Computed values

## Mo2WSe2Te4 (P-6m2), -1.5% isotropic strain within the (0001) plane
rVV10 results
remark: without LO-TO splitting
maximum zone-center phonon frequency (no LO-TO splitting): 279 1/cm

## LaRu2Si2N (I4/mmm), -1.5% uniaxial strain along [110]
DFT-HSE06 results
remark: without LO-TO splitting
maximum zone-center phonon frequency (no LO-TO splitting): 976 1/cm

## Al2RbKTe4 (P2/m)
r²SCAN+D3(BJ) results
remark: without LO-TO splitting
maximum zone-center phonon frequency (no LO-TO splitting): 370 1/cm

## SnB2TiS6 (R-3), +1% biaxial strain in the (0001) plane, other dimensions held
DFT (LDA) results
remark: without LO-TO splitting
maximum zone-center phonon frequency (no LO-TO splitting): 821 1/cm

## zinc molybdate (P21/c)
PET-OMAD-S (machine-learned potential) results
remark: without LO-TO splitting
maximum zone-center phonon frequency (no LO-TO splitting): 988 1/cm
experiment: ZnMoO4 (P2/c): highest zone-centre phonon = 878 cm⁻¹ (powder, FT-Raman)

## magnesium tin nitride (I-42d)
DFT-PBEsol results
remark: without LO-TO splitting
maximum zone-center phonon frequency (no LO-TO splitting): 639 1/cm

## GaMg2Si (Amm2), uniaxial [100] strain of -0.75%
DFT-PBEsol results
remark: without LO-TO splitting
maximum zone-center phonon frequency (no LO-TO splitting): 338 1/cm

## AlGaCu2O4 (P-3m1), under 8 GPa
DFT-r2SCAN results
remark: without LO-TO splitting
maximum zone-center phonon frequency (no LO-TO splitting): 834 1/cm

## CaZrIr2 (P4/mmm), -1.5% biaxial strain in the (001) plane
DFT-r2SCAN results
remark: without LO-TO splitting
maximum zone-center phonon frequency (no LO-TO splitting): 257 1/cm

## Al6GaBN8 (F-43m)
PET-MAD-S 1.6 (machine-learned potential) results
remark: without LO-TO splitting
maximum zone-center phonon frequency (no LO-TO splitting): 793 1/cm

## aluminum monosulfide (P63/mmc), constrained to the GaS lattice
sX-LDA results
remark: without LO-TO splitting
maximum zone-center phonon frequency (no LO-TO splitting): 506 1/cm

## GaRhSc (P-6m2)
HSEsol+SOC results
remark: without LO-TO splitting
maximum zone-center phonon frequency (no LO-TO splitting): 253 1/cm

## WTa5 (P-3m1), under 4 GPa
DFT-r2SCAN results
remark: without LO-TO splitting
maximum zone-center phonon frequency (no LO-TO splitting): 184 1/cm

## TaCsOBrCl3 (P1)
r²SCAN+D3(BJ) results
remark: without LO-TO splitting
maximum zone-center phonon frequency (no LO-TO splitting): 620 1/cm

## Sn2BeMgAs4 (I-4)
DFT-PBEsol results
remark: without LO-TO splitting
maximum zone-center phonon frequency (no LO-TO splitting): 496 1/cm

## 1T-tantalum ditelluride (P-3m1)
rVV10 results
remark: without LO-TO splitting
maximum zone-center phonon frequency (no LO-TO splitting): 204 1/cm

## Ni2B (I4/mcm), at 1.5 GPa
DFT-PBEsol results
remark: without LO-TO splitting
maximum zone-center phonon frequency (no LO-TO splitting): 505 1/cm

## Sr2OPo (P4/nmm)
DFT-PBEsol results
remark: without LO-TO splitting
maximum zone-center phonon frequency (no LO-TO splitting): 382 1/cm

## Ge2BiSbSe5 (Cm), uniaxial [100] strain of +0.5%
DFT-PBEsol results
remark: without LO-TO splitting
maximum zone-center phonon frequency (no LO-TO splitting): 185 1/cm

## NiIn2 (P4/mmm)
BEEF-vdW results
remark: without LO-TO splitting
maximum zone-center phonon frequency (no LO-TO splitting): 193 1/cm

## SnInScSrO6 (R3)
MACE-MPA-0 (machine-learned potential) results
remark: without LO-TO splitting
maximum zone-center phonon frequency (no LO-TO splitting): 610 1/cm

## Mg4RbSb3 (P4/mmm), under 2 GPa
DFT-PBEsol results
remark: without LO-TO splitting
maximum zone-center phonon frequency (no LO-TO splitting): 285 1/cm

## Ga3NPSb (P3m1), under 8 GPa
DFT-r2SCAN results
remark: without LO-TO splitting
maximum zone-center phonon frequency (no LO-TO splitting): 612 1/cm

## Ca2MgF6 (P-31m)
PET-MAD-S 1.6+D3(BJ) (machine-learned potential) results
remark: without LO-TO splitting
maximum zone-center phonon frequency (no LO-TO splitting): 450 1/cm